In experiments on Co2FeO4 (spinel, Fd-3m), the saturation moment per atom is 0.14 μB (0 K). With r²SCAN, we obtain for Co2FeO4 (Imma) a net magnetic moment μ of 0.3 μB/atom. With r2SCAN+U, we obtain for Cs₂NiRhO₆ (C2/c) a volume per atom of 18 Å³ per atom. With GGA-PBE, we obtain for Na₄WO₅ (P1̄) a heat of formation of -2.0 eV/atom. Calculations on Li₂CoS₂ (I2₁2₁2₁) with GGA-PBEsol yield a volume per atom of 16 Å³ per atom. Measurements on MoCl3 (α, C2/m) find a density of 3.74 g/cm³. With GGA-PBE, we obtain for MoCl₃ (C2/m) a ρ of 3.14 g/cm³, a signed distance to the hull of all other phases (positive above) of 9 meV per atom and an atomization energy per atom of 3.59 eV/atom. With r2SCAN+U, we obtain for Co₂MnFe₂SnO₈ (C2/m) a ρ of 5.50 g/cm³ and a signed distance to the hull of all other phases (positive above) of 31 meV per atom. When KN3 (I4/mcm) is measured, the highest zone-centre phonon is 2002 cm⁻¹ (infrared). Calculations on KN₃ (P4/mmm) with PBEsol, harmonic yield a lowest non-acoustic phonon frequency at Γ using the PBEsol functional (negative values denote imaginary modes) of 83 1/cm, a PBEsol wavenumber of the highest mode at q = 0 with no LO-TO correction of 2141 1/cm, a lowest cell-doubling zone-boundary phonon frequency from PBEsol (imaginary frequencies given as negative) of -13 1/cm and a maximum phonon frequency (PBEsol) of 2216 1/cm. Calculations on AlTaO₄ (F4̄3m) with HSE yield a net magnetic moment μ of 0.0 μB/atom.